Computed values

We ran DFT (r2SCAN) on Al2Ba3F12 (Pnnm) (remark: without LO-TO splitting) and found that its highest phonon wavenumber at q = 0 (without LO–TO splitting) is 686 cm⁻¹. When RuPr3O7 (Amm2) is calculated with DFT (r2SCAN) (remark: without LO-TO splitting), the highest phonon wavenumber at q = 0 (without LO–TO splitting) is 719 cm⁻¹. Measurements on CdCr2S4 (Fd-3m) find a highest zone-centre phonon of 396 cm⁻¹ (cubic spinel, single crystal, Raman scattering). We ran DFT (r2SCAN) on spinel CdCr2S4 (Fd-3m) (remark: without LO-TO splitting) and found that its highest phonon wavenumber at q = 0 (without LO–TO splitting) is 387 cm⁻¹. When FeCuSb (P4/nmm) is calculated with DFT (r2SCAN) (remark: without LO-TO splitting), the highest phonon wavenumber at q = 0 (without LO–TO splitting) is 243 cm⁻¹. We ran DFT (r2SCAN) on LuSF (R-3m) (remark: without LO-TO splitting) and found that its highest phonon wavenumber at q = 0 (without LO–TO splitting) is 472 cm⁻¹. We ran DFT (r2SCAN) on ZrSc4N4 (I4/m) (remark: without LO-TO splitting) and found that its highest phonon wavenumber at q = 0 (without LO–TO splitting) is 541 cm⁻¹. When Fe2Cs3S4 (Pnma) is calculated with r²SCAN+rVV10 (remark: without LO-TO splitting), the highest phonon wavenumber at q = 0 (without LO–TO splitting) is 363 cm⁻¹. We ran DFT (r2SCAN) on Cu2Sr2TeO6Br2 (P21/c) (remark: without LO-TO splitting) and found that its highest phonon wavenumber at q = 0 (without LO–TO splitting) is 701 cm⁻¹.